optB86b-vdW+SOC run on La2FeAlO6 (space group I4/m), -1.5% biaxial strain in the (001) plane (remark: not the ground state) finished: largest atomic spin magnetic moment = 2.419 μ_B, maximum absolute m_orb over all atomic sites = 0.101 μ_B
r2SCAN run on Sb₂InGaS₆ (space group R3, No. 146) (remark: doubtful: the cell and its end members may not have kept one structure) finished: ΔE_mix vs. R3c SbInS₃ and R3c SbGaS₃ = 5.620 meV atom⁻¹
AM05 run on c-BAs finished: ε∞ (isotropic average) = 9.796, long-wavelength index of refraction (isotropic average) = 3.130, optical anisotropy Δn (ne − no) = 0.000; vs observed: refractive index 3.04 (zincblende, at 908 nm)
PET-OMAD-S (machine-learned potential) run on Al3In3P4As2 (space group P3m1) (remark: without LO-TO splitting) finished: top zone-centre optical mode = 435 cm^-1
PBEsol run on SnTaNbSO5 (space group Cm) finished: mean atomic volume = 16.4 Å3/atom
rev-vdW-DF2 run on 2H-SnS₂ (space group P3̄m1, No. 164), +0.8% axial strain in the [112̄0] direction finished: strain-induced change in total energy = 0.455 meV atom⁻¹, σ_uniaxial (tensile > 0) = 0.851 GPa
HSE06 run on CdZn₃S₄ (space group R3m, No. 160), under 3 GPa finished: computed direct gap Eg,dir = 2.805 eV; vs observed: Cd0.25Zn0.75S (alloy, P63mc): band gap 3.2 eV (film, optical absorption)
HSE06+D3(BJ) run on Ta2Se (space group P4/nmm) finished: wavenumber of the lowest-lying optical phonon at the Brillouin zone centre (negative if imaginary) = 66.93 cm^-1
r2SCAN run on Cd4HgS4Se (space group R3m) finished: E_form = -0.70 eV/atom
PBEsol run on MgSc3Cu2 (space group P4/mmm) finished: C33 = 93.22 GPa, C44 = 55.28 GPa, isotropically averaged Drude plasma energy = 3.889 eV, Drude plasma frequency for light polarized in the basal plane = 4.199 eV, bare c-axis plasma frequency ωp,c = 3.179 eV, direction-averaged ρλ = 13.75 10⁻¹⁶ Ω m²
PBEsol run on B₂NAs (space group P4̄m2, No. 115), +1.6% axial strain in the [001] direction finished: strain-induced change in total energy = 2.953 meV atom⁻¹, σ_uniaxial (tensile > 0) = 6.422 GPa
PET-MAD-S 1.6+D3(BJ) (machine-learned potential) run on Hg₂I₄BrCl (space group P1, No. 1) finished: E_form = -0.59 eV/atom
HSE06 run on BaPdInZn₂ (space group I4mm, No. 107) finished: electronic density of states near the Fermi level (within about 0.2 eV) = 0.459 states/eV per atom
PBEsol run on NaGeP (space group R3m, No. 160) finished: bulk modulus = 43 GPa
PBEsol run on Al₅P₄As (space group I4̄m2, No. 119) finished: vt (polycrystal) = 4.093 km/s, Debye temperature from elastic wave velocities = 492.5 K
PBEsol run on Ca₂Ag₃ (space group P3̄m1, No. 164) finished: E_form = -0.13 eV/atom
r2SCAN run on CsRb₅Au₄I₂ (space group C2, No. 5) finished: E_form = -0.78 eV/atom
HSE06 run on RbKNaSb (space group P63mc) (remark: without LO-TO splitting) finished: top zone-centre optical mode = 145 cm^-1
RPA@r2SCAN run on CaMgPH (space group R-3m) finished: E_form = -0.92 eV/atom
PET-OMat-S (machine-learned potential) run on SnPtS₂Se₂ (space group Imm2, No. 44) finished: bulk modulus = 37 GPa
r2SCAN run on HgPb₃Se₄ (space group P4̄3m, No. 215) finished: mean atomic volume = 37.3 Å3/atom
PET-MAD-S 1.6 (machine-learned potential) run on Ga4AlPN3Sb (space group Cm) finished: bulk modulus = 114 GPa
PBEsol run on AlBN2 (space group R3m), +2.25% shear strain between [1-100] and [0001] finished: computed energy gap = 2.73 eV
r2SCAN run on WAlO₄ (space group Cmmm, No. 65), (010)-plane biaxial strain: +3.6% finished: mean atomic volume = 10.4 Å3/atom; vs observed: unstrained WAlO4 (C2/m): volume 9.78 Å³/atom (diffraction)